DFT results

## CrO2F2 in Fdd2, compare: mixture
DFT (PBE) results
band gap in PBE: 2.70 eV

## ZrGeTe in P4/nmm, no. 129, compare: elements
DFT (PBE) results
band gap in PBE: 0.00 eV
expt.: band gap 0 eV (tetragonal ZrSiS-type (PbFCl-type), metallic, no gap)

## AcPtAl in P4/nmm, no. 129, compare: elements
DFT (PBE) results
band gap in PBE: 0.00 eV

## Ra2GdBiO6 in Fm-3m, compare: elements
DFT (PBE) results
band gap in PBE: 1.68 eV